Computed values

EAM (force field) predicts that PtAl4 in I4/mmm, #139 (remark: without LO-TO splitting) has a top optical phonon of 302 cm-1. PBEsol gives D022 niobium trialuminide in I4/mmm, #139 a density of states within about 0.2 eV of the Fermi level of 0.133 states/eV per atom, a shear modulus (Hill average) of 110.2 GPa, a Young's modulus (Hill average) of 259.2 GPa, an elastic constant C11 of 257.1 GPa, an elastic constant C12 of 101.5 GPa and an elastic constant C13 of 50.23 GPa. mBJ+SOC gives GeSiC2 in P-4m2, #115 (-0.5% [001] uniaxial strain) a mean electron mass of 0.33 m_e. PBEsol predicts that sphalerite-type cadmium(II) telluride (+1% (001) biaxial strain) (remark: without LO-TO splitting) has a top optical phonon of 141 cm-1. In experiments on unstrained CdTe (F-43m), the highest zone-centre phonon is 141 cm⁻¹ (Raman scattering). r2SCAN gives vacancy-ordered double perovskite Cs2SnCl6 in Fm-3m (-1% biaxial strain in the (001) plane) a density of 3.506 g/cm³, a mean distance to the nearest neighbour of 2.722 Å, a shortest distance from Cs to its first shell of neighbours of 3.665 Å, a longest distance from Cs to its first shell of neighbours of 3.699 Å and a strain normal to the (001) plane of 0.946 %. r2SCAN predicts that β-moly disilicide has a density of 6.322 g/cm³, a mean distance to the nearest neighbour of 2.556 Å, a lattice constant a of 4.587 Å, a lattice constant c of 6.579 Å and a mean distance from the Mo site to its 10 nearest neighbours of 2.616 Å. In experiments on it, the density is 6.29 g/cm³ (C40, hexagonal, X-ray) and a = 4.642, c = 6.529 Å (hexagonal C40, metastable phase). PBEsol predicts that cubic perovskite cesium calcium tribromide in Pm-3m, #221 has a Poisson's ratio (Hill average) of 0.274, a longitudinal speed of sound in a polycrystal of 3.163 km/s, a transverse speed of sound in a polycrystal of 1.766 km/s and an elastic Debye temperature of 177.5 K. r2SCAN predicts that KO3Br in R3m (at 4.5 GPa) has a change in volume of -12.11 %. AM05 gives α-Ti in P63/mmc a density of states within about 0.2 eV of the Fermi level of 1.082 states/eV per atom, a mean Fermi velocity of 2.715 10⁵ m/s, a Drude plasma energy (mean over directions) of 3.910 eV, a Drude plasma energy (in the basal plane) of 3.875 eV, a Drude plasma energy (along c) of 3.979 eV and a resistivity times mean free path, ρλ (mean over directions) of 11.43 10⁻¹⁶ Ω m². When it is measured, the plasma energy is 2.52 eV (Drude fit by eye to infrared optical constants). PBEsol gives diamond cubic elemental silicon in Fd-3m, #227 a computed band gap of 0.5 eV. As measured, it has a band gap of 1.1 eV (crystalline). PET-OMAD-S (machine-learned potential) predicts that B1 lanthanum monotelluride has a bulk modulus of 78 GPa. In experiments on LaTe (Fm-3m), the bulk modulus is 60.6 GPa. r2SCAN predicts that dilithium cyanamide in I4/mmm, #139 (+3% biaxial (001) strain at constant perpendicular cell length) has a hole mass (harmonic mean over directions) of 1.185 m_e, an energy relative to the unstrained cell of 5.139 meV/atom and a mean in-plane stress, positive in tension of 2.565 GPa.